Computed values

ZnSiO3 (Amm2) by WC → cell volume per atom 13.1 Å³/atom [experiment: ZnSiO3 (C2/c): volume 11.05 Å³/atom (diffraction)]
Rb3NiO2 (P42/mnm), AFM, alternating (001) planes by PBEsol+U → highest spin moment of any atom 0.997 Bohr magnetons
Sn4SbAs2 (C2) by DFT (r2SCAN) → density of states within about 0.4 eV of the Fermi energy 0.405 states/eV per atom
Ba2Na2Te2Se (C2/m) by sX-LDA → calculated minimum direct band gap 2.193 eV
BaCaPH (P63mc) by G0W0+BSE → electron–hole binding energy of the lowest direct excitonic state 0.374 eV, refractive index at 589 nm including excitonic effects 2.648
AmOCl, sheet by PBEsol+U → highest spin moment of any atom 6.117 Bohr magnetons
cubic Laves phase LaAl2 (Fd-3m) by r²SCAN+rVV10 → formation enthalpy -0.55 eV atom⁻¹ [experiment: formation enthalpy -150.7 kJ/mol]
Co2PtAl4 (R-3m), R-3m ordering, 50% unlike pairs by PET-OMat-S (machine-learned potential) → cell volume per atom 13.9 Å³/atom
Zn2SSe (R3m), at 4.5 GPa by DFT (r2SCAN) → cell volume per atom 20.0 Å³/atom
GaB2NSb2 (P3m1) by DFT (PBEsol) → density of states within about 0.2 eV of the Fermi energy 0.087 states/eV per atom, Voigt–Reuss–Hill shear modulus 67.85 GPa, polycrystalline Young's modulus (Hill) 167.0 GPa, c11 204.0 GPa, c12 61.71 GPa, c13 38.48 GPa
alpha-O, -4.5% (100) biaxial strain by rVV10 → highest spin moment of any atom 0.645 Bohr magnetons, ΔE vs. the undeformed cell 2.289 meV/atom, avg. in-plane stress (+ = tension) -0.548 GPa
W3Pd2 (I4/mmm) by DFT (PBEsol) → cell volume per atom 15.1 Å³/atom
InGaAsSb (P4/mmm) by optB88-vdW → density of states within about 0.2 eV of the Fermi energy 0.629 states/eV per atom, ⟨vF⟩ 7.592 10⁵ m/s
MnAlB (C2/m), +3.6% (001) biaxial strain by AM05 → density of states within about 0.2 eV of the Fermi energy 0.304 states/eV per atom
CaSe (P63/mmc) by OFR2 → calculated minimum direct band gap 2.641 eV [experiment: CaSe (NaCl structure, Fm-3m): smallest direct gap 4.9 eV (2 K, at X)]
Hf4C2AsSe (P-6m2), -2.25% biaxial strain in the (0001) plane, other dimensions held by DFT-LDA → density of states within about 0.2 eV of the Fermi energy 0.303 states/eV per atom
Lu3HfN4 (Cmmm) by DFT (PBEsol) → density of states within about 0.2 eV of the Fermi energy 0.129 states/eV per atom
Na3CrH6 (C2/m) by hybrid DFT (HSE06) → cell volume per atom 11.3 Å³/atom
BeMg3S4 (I-42m) by DFT (PBEsol) → θD from elastic constants 412.9 K
Mn7CuN2 (P4/mmm) by DFT (r2SCAN) → net magnetic moment μ 2.48 μ_B/atom
LaY5Sc2O12 (P1) by DFT (PBEsol) → cell volume per atom 14.2 Å³/atom
Fe5Ir4 (I4/mmm), +2.4% shear deformation between [110] and [001] by DFT (PBEsol) (remark: not the ground state) → density of states within about 0.2 eV of the Fermi energy 1.345 states/eV per atom, spin polarisation near the Fermi level 5.47 %, highest spin moment of any atom 1.956 Bohr magnetons, ΔE vs. the undeformed cell 4.481 meV/atom, shear stress σs 4.859 GPa
C14H14Cl2N2OZn (P-1) by LDA+U (remark: doubtful) → harmonic average of the effective mass of holes over crystal directions 1.900 m_e
Br (I-43m) by HSE06+D3 → me* 0.78 m_e